{"compound": "In₂ZnAg₆", "space_group": "P4₂/mnm", "system": "(100) facet", "method": "r²SCAN", "vacuum work function [eV]": 4.24}
{"compound": "Hf3Sn", "space_group": "P63/mmc", "system": "(10-10) surface", "method": "r²SCAN", "E_surf [J/m2]": 1.56}
{"compound": "CdAg₂SiSeS₃", "space_group": "Cm", "method": "strained cells' levels (r²SCAN, without spin-orbit coupling)", "deformation potential constant E1 for electrons [eV]": 5.3}
{"compound": "TiOF", "space_group": "P4/mmm", "method": "r²SCAN+DMFT at 600 K with no U on the anions", "DMFT optical spectral weight below 0.5 eV relative to band theory [%]": 75, "visible light transmittance of a 10 nm metal film (DMFT) [%]": 90, "solar-weighted absorptance of a smooth, flat surface from dynamical mean-field theory [%]": 41.5, "α(5000 nm) from DMFT [per μm]": 43.9, "DMFT reflectance at 5000 nm [%]": 96, "PM-phase bandgap Eg in the DMFT calculation of optical spectra [eV]": 0.0}
{"compound": "BeZnTe₂", "space_group": "P-4m2", "method": "r²SCAN's bands fitted to HSE06's (with spin-orbit coupling)", "energy gap Eg of the band structure used, at the HSE06+SOC level [eV]": 2.21}
{"compound": "Ag2SiO3", "space_group": "P212121", "method": "DD-r²SCANH with spin-orbit coupling", "calculated electronic band gap [eV]": 2.83}
{"compound": "Mo₃Nb", "space_group": "Fm-3m", "system": "(110) facet", "method": "r²SCAN+rVV10", "vacuum work function [eV]": 4.61}
{"compound": "AlDyO₃", "space_group": "Pnma", "method": "r²SCAN+rVV10", "V/N [Å3/atom]": 10.1}
{"compound": "CdBaS₂", "space_group": "Pnma", "method": "r²SCAN+rVV10", "V/N [Å3/atom]": 26.3, "experiment": "volume 26.38 Å³/atom (diffraction)"}
{"compound": "Ni₃Co₃Fe", "space_group": "P6₃/m", "method": "r²SCAN+DMFT at 600 K with a fixed double counting, paramagnetic, from the conductivity under 0.5 eV", "ħω_p (DMFT, σ(ω) integrated from 0 to 0.5 eV) [eV]": 5.62}
{"compound": "1T-MnO₂", "system": "(0001) facet", "method": "r²SCAN+U", "E_surf [J/m2]": 0.04}
{"compound": "La3MgO", "space_group": "Pm-3m", "method": "r²SCAN", "r2SCAN electron-phonon resistivity at 300 K in the lowest-resistivity direction, including any SOC correction [micro-ohm cm]": 26.02}
{"compound": "ordered CuAlSe₁.₅S₀.₅", "space_group": "C2", "method": "r²SCAN with independent particles and HSE06's gap, where absorption reaches 1 per μm", "optical absorption edge taken at α = 1 μm⁻¹ [eV]": 2.64}
{"compound": "HfTeS", "space_group": "P3m1", "method": "optB86b-vdW", "ΔEf [eV per atom]": -1.22}
{"compound": "Ag₄Pt₇", "space_group": "C2/m", "method": "r²SCAN", "ΔEf [eV per atom]": -0.03}
{"compound": "Rh₂CdO₄", "space_group": "Fd-3m", "method": "r²SCANh", "V/N [Å3/atom]": 12.0}
{"compound": "BaSe₂S", "space_group": "P-42₁m", "method": "r²SCAN", "bulk modulus B0 [GPa]": 33}
{"compound": "ordered RbTe₀.₅S₀.₅", "space_group": "Pnma", "method": "r²SCAN", "D_calc [g cm⁻³]": 3.69, "energy relative to competing phases [meV per atom]": 3, "cohesive energy Ec [eV per atom]": 2.74}
{"compound": "TiMnCaNaSi₂O₈F", "space_group": "P2₁/c", "method": "r²SCAN+U", "maximum local moment m_max [μB]": 4.23, "saturation magnetic polarisation Js [T]": 0.00, "energy by which FM order is favored over the best competing order [meV per magnetic atom]": -2}
{"compound": "Rh₁₄Sr₅B₁₀", "space_group": "Fmmm", "method": "r²SCAN", "V/N [Å3/atom]": 13.8, "experiment": "volume 13.74 Å³/atom (diffraction)"}
{"compound": "HfSrO₃", "space_group": "Pnma", "method": "r²SCAN+rVV10", "ΔEf [eV per atom]": -3.74, "experiment": "formation enthalpy -1784 kJ/mol (298 K, Kubaschewski's thermochemical tables)"}
{"compound": "Ga₁₀CoLa₃", "space_group": "Immm", "system": "spin-orbit: if heavy", "method": "linear response in r²SCAN", "electron-phonon coupling strength from r²SCAN with any correction for spin-orbit interaction": 0.36}
{"compound": "Ga₂PbO₄", "space_group": "Ama2", "method": "r²SCAN", "wavenumber of the strongest IR band [cm⁻¹]": 437, "integrated molar absorption coefficient of the strongest IR line [km/mol per formula unit]": 651, "volume-normalised total infrared band strength [km/mol per Å³]": 42.51, "fraction of the total IR intensity in the strongest line [%]": 14, "highest zone-centre vibrational wavenumber excluding the longitudinal-optical (LO) shift [cm⁻¹]": 783}
{"compound": "NiFe₈", "space_group": "I4/mmm", "method": "phonons alone in PBEsol, with the spins held in order, at 300 K", "electronic mean free path ℓ (300 K, phonon scattering only) [nm]": 12.5, "electron-phonon resistivity ρe-ph at T = 300 K [micro-ohm cm]": 9.64}
{"compound": "SnRuPr", "space_group": "Pnma", "method": "r²SCAN, with independent particles", "extinction coefficient κ of the film at a wavelength of 365 nm": 2.55, "index of refraction of the film at 365 nm": 2.81}
{"compound": "AlPd₂", "space_group": "Pnma", "method": "r²SCAN", "bulk modulus B0 [GPa]": 175}
{"compound": "Ta₂Se₃", "space_group": "P2₁/m", "method": "r²SCAN+rVV10", "Drude plasma frequency for E ∥ a [eV]": 1.65, "plasma frequency for light polarized along b [eV]": 2.93, "plasma frequency for light polarized along c [eV]": 1.45, "largest principal plasma frequency [eV]": 2.93}
{"compound": "PtAgPS₂", "space_group": "Cmc2₁", "method": "r²SCAN", "calculated Kane energy at the minimum direct band gap [eV]": 0.83}
{"compound": "SnCaF₄", "space_group": "P4/mmm", "method": "HSE06", "calculated direct gap Eg^dir [eV]": 5.10, "D_calc [g cm⁻³]": 4.29, "energy relative to competing phases [meV per atom]": 82}
{"compound": "ThRu2Ge2", "space_group": "I4/mmm", "method": "r²SCAN, from the optical spectrum", "ħω_p (Drude) [eV]": 4.34}
{"compound": "RhSnS", "space_group": "P21/c", "method": "optB88-vdW", "ΔEf [eV per atom]": -0.57}
{"compound": "AlY₃O₆", "space_group": "Cmc2₁", "method": "r²SCAN", "magnetization M [μB per atom]": 0.00}